{"formula": "Na2ZnGe2S6", "sg": "Cc", "xc": "LAK", "average volume per atom [Å³ per atom]": 23.7, "experiment": "volume 22.68 Å³/atom (293 K, diffraction)"}
{"formula": "orthorhombic WTe2", "xc": "vdW-DF2", "average volume per atom [Å³ per atom]": 30.0}
{"formula": "half-Heusler NbFeSb", "xc": "DFT (LDA)", "average volume per atom [Å³ per atom]": 16.6}
{"formula": "Mg10Si3O14(OH)4", "sg": "Pnn2", "xc": "rVV10", "average volume per atom [Å³ per atom]": 9.2, "experiment": "volume 8.94 Å³/atom (diffraction)"}
{"formula": "LaAl", "sg": "Cmcm", "xc": "vdW-DF-cx", "average volume per atom [Å³ per atom]": 25.7}
{"formula": "β-brass (CuZn)", "sg": "Pm-3m", "xc": "LAK", "average volume per atom [Å³ per atom]": 13.2, "experiment": "volume 12.77 Å³/atom (diffraction)"}
{"formula": "Pb2Nb2O3(SeO3)4", "sg": "C2/c", "xc": "B3LYP", "average volume per atom [Å³ per atom]": 16.6, "experiment": "volume 15.45 Å³/atom (293 K, diffraction)"}
{"formula": "Ba2Cu3O4Cl2", "sg": "I4/mmm", "xc": "vdW-DF2", "average volume per atom [Å³ per atom]": 21.1, "experiment": "volume 19.10 Å³/atom (diffraction)"}
{"formula": "NiWO4", "sg": "P2/c", "xc": "B3LYP", "average volume per atom [Å³ per atom]": 11.0, "experiment": "volume 10.65 Å³/atom (diffraction)"}
{"formula": "rock-salt BaTe", "sg": "Fm-3m", "xc": "revPBE+D3", "average volume per atom [Å³ per atom]": 42.1, "experiment": "volume 42.62 Å³/atom (diffraction)"}
{"formula": "chalcopyrite CuAlTe2", "xc": "DFT-PBE", "average volume per atom [Å³ per atom]": 28.1}
{"formula": "MAX-phase Ti2AlN", "xc": "DFT-PBE", "average volume per atom [Å³ per atom]": 13.2}